DFT results

When GeS (Pnma) is measured, the smallest direct gap is 1.59 eV (single crystal, 295 K, photoreflectance).
Q: What does LDA (VWN) give for GeS (P6₃mc)?
A: The calculated smallest direct gap is 1.308 eV.

Task: estimate the DFT-PBEsol result for BiPFe₂O₆ (R3m) (AFM, alternating (101̄1) planes).
Answer: calculated smallest direct gap 0.311 eV

Q: What does DFT-HSE06 give for PbFCl-type ZrOS ((001) plane strained biaxially by +2%)?
A: The calculated smallest direct gap is 1.783 eV.

Task: estimate the GFN1-xTB (tight binding) result for CuAgCl₂ (P3m1) ((0001) plane strained biaxially by -1.2%).
Answer: calculated smallest direct gap 1.631 eV

Q: What does HSE06@PBE give for CaI2 (P63mc) (on the lattice of CdI2)?
A: The calculated smallest direct gap is 5.113 eV.

Q: What does HSE06@PBE give for SnGeSi₄N₈ (Pm) (+1% biaxial (001) strain at constant perpendicular cell length)?
A: The calculated smallest direct gap is 4.063 eV.

Q: What does WC give for a nanosheet of GeSb₂Te₄ (ε_biax = +3% in plane) (remark: doubtful: the gap is so narrow that the bands may be crossed or inverted)?
A: The calculated smallest direct gap is 0.323 eV.

In the lab, unstrained SiC (3C, F-43m) shows a smallest direct gap of 6.0 eV (298 K).
Q: What does GFN1-xTB (tight binding) give for 39R-SiC ((0001) plane strained biaxially by +3%)?
A: The calculated smallest direct gap is 2.917 eV.

Task: estimate the B3LYP result for TiHf₂SiO₈ (I4̄m2).
Answer: calculated smallest direct gap 5.726 eV

In the lab, CuSbS2 (Pnma) shows a smallest direct gap of 1.41 eV (orthorhombic chalcostibite, powder, UV-VIS-NIR diffuse reflectance).
Task: estimate the RPBE+D3 result for CuSbS₂ (Pnma).
Answer: calculated smallest direct gap 0.961 eV

As measured, unstrained Mo0.5W0.5S2 (alloy, 2H, P63/mmc) has a smallest direct gap of 1.94 eV (80 K, reflectance spectroscopy).
Task: estimate the rev-vdW-DF2 result for WMoS₄ (P6̄m2) ((0001) plane strained biaxially by -0.8%).
Answer: calculated smallest direct gap 1.606 eV

Task: estimate the DFT-HSE06 result for CuScSTe (Pmm2).
Answer: calculated smallest direct gap 0.431 eV